Calculated properties

| formula | symmetry | case | measured | theory | remark | formation enthalpy [eV per atom] |
|---|---|---|---|---|---|---|
| YNb6Sn6 | P6/mmm | - | - | PET-OMAD-S (machine-learned potential) | - | -0.4 |
| monoclinic NaLiGe2Si2N6 | Cm | - | - | LDA | - | -1.1 |
| NiRh2S4 | Fd-3m | - | - | LDA | doubtful: it includes the strain energy of another functional's geometry | -0.6 |
| orthorhombic Ni5PtSi3 | Amm2 | - | - | LDA | doubtful: it includes the strain energy of another functional's geometry | -0.6 |
| ilmenite CdSnO3 | R-3 | - | - | PBE | doubtful: it includes the strain energy of another functional's geometry | -1.4 |
| monoclinic GaAlS3 | C2/m | - | - | PBE+D3 | doubtful: it includes the strain energy of another functional's geometry | -0.9 |
| cubic Mg3As2 | Pn-3m | - | Mg3As2 (phase not stated): formation enthalpy = -88.8 kcal/mol (298 K) | PBEsol | - | -0.4 |
| monoclinic Hf3TaSSe7 | Cm | free-standing 2D crystal, 1 layer | - | PBE | doubtful: it includes the strain energy of another functional's geometry | -1.2 |
| monoclinic PdNi3Ge2Si2 | Pm | - | - | WC | doubtful: it includes the strain energy of another functional's geometry | -0.5 |
| SnGe3Si2N8 | Pm | - | - | LDA | doubtful: it includes the strain energy of another functional's geometry | -0.6 |
| tetragonal perovskite NaTaO3 | - | - | NaTaO3 (orthorhombic perovskite, Pnma): formation enthalpy = -2.856 eV/atom (powder, 298 K, oxide melt solution calorimetry with thermochemical cycle) | MACE-MPA-0+D3(BJ) (machine-learned potential) | - | -2.9 |
| monoclinic BiSb2AsSeTe5 | Cm | - | - | PET-MAD-S 1.6+D3(BJ) (machine-learned potential) | - | -0.1 |
| monoclinic HfO2 | - | - | formation enthalpy = -1145 kJ/mol (298 K, Barin thermochemical tables) | TPSS | doubtful: it includes the strain energy of another functional's geometry | -3.6 |
| rhombohedral Ge2Si2C | R3m | - | - | PBE+D3(BJ) | - | 0.4 |
| Ti2TaNbSi8 | Pm | - | - | WC | - | -0.5 |
| tetragonal SiSe2 | I-42d | - | SiSe2 (Ibam): formation enthalpy = -180 kJ/mol (298 K, thermochemical tables) | PBE | - | -0.4 |
| orthorhombic CsAlH4 | - | - | CsAlH4 (phase not stated): formation enthalpy = -165 kJ/mol (298 K) | AM05 | doubtful: it includes the strain energy of another functional's geometry | -0.2 |
| rhombohedral CdHfO3 | R3c | - | - | r2SCAN | doubtful: it includes the strain energy of another functional's geometry | -2.8 |
| tetragonal MnFeNi2 | P4/mmm | - | - | PBEsol | doubtful: it includes the strain energy of another functional's geometry | 0.0 |
| TiNbGe4 | Amm2 | - | - | PET-OMat-S (machine-learned potential) | - | -0.3 |
| Zn2Cd3S4Te | I-4m2 | - | - | r2SCAN | - | -0.8 |
| cubic NbFeCoSi | F-43m | - | - | MACE-MPA-0 (machine-learned potential) | - | -0.4 |
| trigonal PtS2 | P-3m1 | free-standing 2D crystal, 1 layer | - | rVV10 | doubtful: it includes the strain energy of another functional's geometry | -0.4 |
| monoclinic MgCdZn6O8 | Pm | - | - | rSCAN | doubtful: it includes the strain energy of another functional's geometry | -1.8 |
| orthorhombic PbCd4Se5 | Imm2 | - | - | PBE | - | -0.6 |
| monoclinic HfZr2Si3O12 | P2 | - | - | revPBE | doubtful: it includes the strain energy of another functional's geometry | -2.8 |
| orthorhombic CdZn4SSe4 | Imm2 | - | - | PBE+D3 | doubtful: it includes the strain energy of another functional's geometry | -0.6 |
| In8Se5S3 | - | free-standing 2D crystal | - | MACE-MPA-0 (machine-learned potential) | - | -0.5 |
| HfZrS4 | P2/m | - | - | optB88-vdW | doubtful: it includes the strain energy of another functional's geometry | -1.8 |
| hexagonal MgZnSe2 | P63mc | - | - | vdW-DF-cx | doubtful: it includes the strain energy of another functional's geometry | -0.9 |
| CdZn5TeS2Se3 | Cm | - | - | PET-OMAD-S (machine-learned potential) | - | -0.6 |
| orthorhombic CaPbTi2O6 | Pmm2 | - | - | BLYP | doubtful: it relaxed to a cell whose proportions differ from the given one's by over 8% | -3.0 |